Simulation summary

ordered AlTa0.5Nb0.5O4 (No. 44)
functional: DFT-PBEsol
computed minimum vertical band gap: 2.262 eV

SrCaF4 (Fd-3m)
functional: DFT-PBEsol
computed E_g: 6.8 eV

ordered Al0.5Ga0.5P (No. 46)
functional: revPBE
remark: doubtful: it includes the strain energy of another functional's geometry
energy relative to the ordered P-4m2 structure: -0.330 meV/atom

Ca6As3Br2Cl (P31m)
functional: LAK
remark: doubtful: it includes the strain energy of another functional's geometry
E_form: -1.8 eV per atom

NbZrHfN3 (No. 107)
functional: PET-MAD-S 1.6 (machine-learned potential)
elastic tensor component C44: 69.28 GPa
Poisson's ratio (Voigt–Reuss–Hill average): 0.281
longitudinal acoustic velocity (polycrystalline average): 6.260 km s⁻¹
aggregate shear-wave velocity V_S: 3.454 km s⁻¹
θ_D^el: 506.4 K

ordered Sn0.1Ge0.6Si0.3 (No. 8), uniaxial strain ε = +1.2% along [100]
functional: HSE06@PBE
remark: doubtful: the step to a band edge, which was taken from another method's bands, may not hold here
computed minimum vertical band gap: 0.947 eV

CrCsP2Te7 (No. 5), uniaxial strain ε = +2% along [100]
functional: DFT-PBE
lattice parameter a: 10.41 Å
b-axis length: 11.09 Å
unit-cell edge length c: 7.752 Å
theoretical density: 4.257 g cm⁻³
mean nearest-neighbour (NN) spacing: 2.671 Å
distance from chromium to the closest atom in its first coordination shell: 2.677 Å

ordered Mg0.4Zn0.6S0.8Se0.2 (No. 160), +3% (0001) biaxial strain
functional: PET-MAD-S 1.6 (machine-learned potential)
strain energy: 14.09 meV/atom
mean biaxial stress (tension positive): 3.375 GPa

Nb6CN2 (No. 164)
functional: AM05
remark: doubtful: the average over energy may be far from the value at the Fermi level itself, and can even change the other way
density of states within about 0.2 eV of the Fermi energy: 0.431 states/eV per atom

ordered Mg0.6Cd0.4O (No. 71)
functional: DFT-PBEsol
m_h* (harmonic average over directions): 1.504 mₑ

NbVO4 (No. 65), (010) plane strained biaxially by +2%, remaining dimensions unchanged
functional: DFT-PBEsol
mean nearest-neighbour (NN) spacing: 2.003 Å
distance from oxygen to the closest atom in its first coordination shell: 2.000 Å
maximum distance from O to its first-shell neighbors: 2.028 Å

Pb3GeSn2 (No. 44), +4.5% (010) biaxial strain
functional: DFT-r2SCAN
mean atomic volume: 39 A^3/atom

Hf2ScKO6 (No. 38)
functional: DFT-PBEsol
mean atomic volume: 14 A^3/atom

wurtzite zinc monosulfide (No. 186), +2% (0001) biaxial strain
functional: DFT-r2SCAN
mean atomic volume: 20 A^3/atom
observed: unstrained ZnS (P63mc): volume 19.81 Å³/atom (diffraction)

Se5S (No. 1)
functional: rev-vdW-DF2
m_e*: 0.15 mₑ

AlPt (No. 156)
functional: DFT-PBE
theoretical density: 11.90 g cm⁻³
mean nearest-neighbour (NN) spacing: 2.580 Å
lattice parameter a: 2.955 Å
unit-cell edge length c: 16.39 Å
average distance from the Pt site to its 12 nearest neighbors: 2.819 Å
observed: AlPt (P213): density 12.8 g/cm³ (X-ray)